Calculated properties

We ran HSE06@PBE on an ultrathin sheet of In₂SeS [P3m1] (1-layer) (remark: doubtful) and found that its electron affinity (EA) is 4.34 eV.
When the (11-20) surface plane of K₂HCl [R-3m] (8.6 Å thick layer) is calculated with HSE06 hybrid DFT, the electron affinity (EA) is 0.96 eV.
We ran r2SCAN meta-GGA on the (100) surface plane of TiVO₄ [I-4m2] (5.7 Å thick layer) (remark: doubtful) and found that its electron affinity (EA) is 4.80 eV.
When the (110) surface plane of RbKBrI [P4/mmm] (7.1 Å thick layer) is calculated with PBE+D3(BJ), the electron affinity (EA) is 1.67 eV.
We ran PBE+SOC on a sheet of MoSeTe (remark: doubtful) and found that its electron affinity (EA) is 3.54 eV.
When the (0001) surface plane of La₂O₃ [P-3m1] (5.9 Å thick layer) is calculated with PBE+D3(BJ), the electron affinity (EA) is 1.44 eV. When La2O3 (P-3m1) is measured, the electron affinity is 1.9 eV.
We ran PBE+D3(BJ) on the (11-20) surface plane of InGaAlAs₃ [P3m1] (8.2 Å thick layer) and found that its electron affinity (EA) is 3.83 eV.
We ran DFT (PBE) on the (11-20) surface plane of GeS [R3m] (5.6 Å thick layer) and found that its electron affinity (EA) is 4.13 eV. As measured, GeS (Pnma) has an electron affinity of 4.11 eV (photoemission ionisation energy minus band gap).
When the (010) surface plane of Si₃GeSn₂ [Cm] (H-passivated thin film, t = 8.2 Å) is calculated with DFT (PBEsol), the electron affinity (EA) is 3.68 eV.
We ran rSCAN on the (11-20) surface plane of hexagonal-diamond Ge (H-passivated thin film, t = 8.0 Å) and found that its electron affinity (EA) is 3.19 eV.
When the (110) surface plane of chalcopyrite AgAlSe₂ [I-42d] (8.4 Å thick layer) is calculated with DFT (PBEsol), the electron affinity (EA) is 4.05 eV.
When the (001) surface plane of cubic ScN (6.7 Å thick layer) is calculated with DFT (PBEsol), the electron affinity (EA) is 3.47 eV.